Compound; Symmetry; Case; Method; Remark; Result; experiment
Si-I; -; -; r2SCAN; -; bulk modulus 97 GPa; bulk modulus = 98 GPa (diamond)
trigonal F6IrK2; P-3m1; -; r2SCAN+D3(BJ)-ATM; -; total magnetic moment per atom 0.11 μB/atom; -
CoO2; -; sheet, +3.2% uniaxial strain in its plane, at right angles to a shortest lattice vector; r2SCAN; -; IP 8.12 eV; -
monoclinic GeO4Si; C2; +1.5% biaxial strain in the (001) plane; HSE06@PBE; -; calculated E_g 6.13 eV; -
BiSbSeTe2; -; 2D form; HSE06@PBE; -; calculated E_g 1.20 eV; -
tetragonal Cd3Mg2O5; I-4m2; at 12 GPa; PBE; -; "a 3.322 Å; c-axis lattice parameter 24.54 Å; calculated density 5.713 g/cm³; nearest-neighbor distance averaged over all atoms 2.026 Å; average distance from the Cd site to its 4 nearest neighbors 2.157 Å"; -
Ni2PAs; C2/m; +2.4% biaxial strain in the (100) plane; PBEsol; -; "DOS near E_F (about ±0.2 eV) 0.493 states/eV per atom; strain energy 12.33 meV per atom; avg. in-plane stress (+ = tension) 6.064 GPa"; -
L10 FePt; P4/mmm; -1.6% biaxial strain in the (001) plane; MEAM (force field); without LO-TO splitting; highest phonon wavenumber at q = 0 (without LO–TO splitting) 225 cm^-1; -
tetragonal Al4CoNiPd2; I4mm; -; PBEsol; -; volume 12.9 Å3/atom; -
hexagonal CW; P-6m2; -; PBE; -; lowest zone-centre optic mode frequency (negative when imaginary) 564.6 cm^-1; -
ZrTiSi4; Amm2; -; SevenNet-0 (machine-learned potential); -; E_f -0.61 eV per atom; -
monoclinic AlInO3; C2/m; +4.5% uniaxial strain along [001]; HSE06@PBE; -; calculated E_g 4.03 eV; -
tetragonal Cu2Si2Th; P4/nmm; -; PBEsol; -; volume 16.2 Å3/atom; -
antifluorite Mg2Pb; -; +1% uniaxial strain along [110]; EAM (force field); -; lowest zone-centre optic mode frequency (negative when imaginary) 156.3 cm^-1; -
MoTe4W; -; 2D form, -1.6% biaxial strain in its plane; LDA; -; lowest zone-centre optic mode frequency (negative when imaginary) 78.16 cm^-1; -
hexagonal Cl3P; P6_3; -; r2SCAN+D3(BJ); -; "stiffness matrix element C33 8.66 GPa; stiffness matrix element C44 5.55 GPa; Poisson's ratio ν_H in the Hill approximation 0.298"; -
monoclinic BiO10TaV2; Pm; at 6 GPa; PET-OMat-S (machine-learned potential); -; volume 13.6 Å3/atom; -
CsLiPb2Cl6; P4/mmm; at 3 GPa; HSE06@PBE; -; calculated E_g^dir 2.793 eV; -
orthorhombic S8TiZr3; Amm2; -; SevenNet-0 (machine-learned potential); -; volume 19.9 Å3/atom; -
half-Heusler FeSbTa; -; -; PBE0; -; calculated E_g^dir 3.184 eV; -
monoclinic NbSb2Ta; C2; -; PBE; -; average distance from the Sb site to its 6 nearest neighbors 2.812 Å; -
rock-salt MgS; Fm-3m; -; PBEsol; -; "reciprocal of the direction-averaged inverse hole effective mass 0.484 m_e; VRH shear modulus G 55.20 GPa; Young's modulus (Voigt–Reuss–Hill average) 134.3 GPa; stiffness matrix element C11 154.4 GPa; stiffness matrix element C12 41.43 GPa"; -
BaZrTe6; Amm2; -; PBE+D3(BJ); -; DOS near E_F (about ±0.2 eV) 0.391 states/eV per atom; -
rhombohedral CGa2S; R3m; -; PET-OMat-S (machine-learned potential); -; E_f -0.05 eV per atom; -
orthorhombic CuMg2; Fddd; +1% uniaxial strain along [010]; PBEsol; -; "DOS near E_F (about ±0.4 eV) 0.340 states/eV per atom; strain energy 0.426 meV per atom; uniaxial normal stress (compression negative) 0.851 GPa"; -
monoclinic B3GaN2P2; Cm; -1% biaxial strain in the (001) plane; PBE+D3(BJ); -; "a 11.92 Å; b-axis lattice constant 2.857 Å; c-axis lattice parameter 10.17 Å; calculated density 3.691 g/cm³; nearest-neighbor distance averaged over all atoms 1.670 Å; shortest B nearest-neighbour distance 1.412 Å"; -
CaCu5-type YCu5; P6/mmm; -1% biaxial strain in the (0001) plane; r2SCAN; -; volume 14.4 Å3/atom; unstrained YCu5 (P6/mmm): volume = 14.76 Å³/atom (diffraction)
LaLuAl2O6; P-3m1; at 5 GPa; SCAN; -; calculated E_g^dir 4.607 eV; -
tetragonal NbSe4Ti; P-4m2; -; MACE-MPA-0 (machine-learned potential); without LO-TO splitting; highest phonon wavenumber at q = 0 (without LO–TO splitting) 181 cm^-1; -
hexagonal MoPt; P-6m2; -3% biaxial strain in the (0001) plane; MEAM (force field); without LO-TO splitting; highest phonon wavenumber at q = 0 (without LO–TO splitting) 306 cm^-1; -
AlGe2TaO6; P4/mmm; -; LDA; -; calculated E_g^dir 1.276 eV; -
orthorhombic AlB4Hf; Pmmm; -; PBEsol; -; DOS near E_F (about ±0.2 eV) 0.144 states/eV per atom; -